DFT results

[PBEsol+D3] rhombohedral sodium lithium bismuth bromide (NaLi2BiBr6) (R-3, rhombohedral), +2.25% biaxial strain in the (0001) plane: mean atomic volume = 27.5 Å^3/atom
[r2SCAN] CaPbO3 (C2/m): mean atomic volume = 15.3 Å^3/atom
[Stillinger-Weber (force field)] Hg3SeTe2 (I-4m2): mean atomic volume = 31.8 Å^3/atom
[r2SCAN+rVV10+SOC] K2ThBr6 (P-31m), +2% uniaxial strain along [11-20]: mean atomic volume = 39.6 Å^3/atom
[r2SCAN+SOC] orthorhombic tantalum platinum boride (Ta3PtB4) (Pmmm, orthorhombic): mean atomic volume = 11.0 Å^3/atom
[MS0] tetragonal CsNaCdSnS4 (I-4, tetragonal): mean atomic volume = 29.2 Å^3/atom
[MACE-MPA-0 (machine-learned potential)] hexagonal Ti2AgPdGa2 intermetallic (P-6m2, hexagonal), at 12 GPa: mean atomic volume = 14.6 Å^3/atom
[PBEsol] tetragonal TaVNi2Al2 intermetallic (P-4m2, tetragonal): mean atomic volume = 14.9 Å^3/atom
[PBEsol] rhombohedral Ir2NiAg2 intermetallic (R-3m, rhombohedral): mean atomic volume = 14.3 Å^3/atom
[CHGNet 0.3.0 (machine-learned potential)] orthorhombic vanadium molybdenum oxide (V2MoO8) (Cmm2, orthorhombic), +1% uniaxial strain along [001]: mean atomic volume = 13.8 Å^3/atom; vs expt.: unstrained V2MoO8 (Cmm2): volume 13.18 Å³/atom (diffraction)
[PET-OMat-S (machine-learned potential)] Ge3C (R-3m): mean atomic volume = 18.0 Å^3/atom
[HSEsol] Ba2Ag6SnPb (Amm2): mean atomic volume = 25.7 Å^3/atom
[PBEsol] tetragonal Ni4CuAl3 intermetallic (P4/mmm, tetragonal): mean atomic volume = 11.5 Å^3/atom
[Stillinger-Weber (force field)] monoclinic Zn3SeTe2 (Cc, monoclinic): mean atomic volume = 26.4 Å^3/atom
[EAM (force field)] tetragonal WFe2Ni intermetallic (P4/mmm, tetragonal) (remark: doubtful: it relaxed to a cell whose proportions differ from the given one's by over 8%): mean atomic volume = 12.0 Å^3/atom
[SG4] δ-Pd2Al3: mean atomic volume = 15.8 Å^3/atom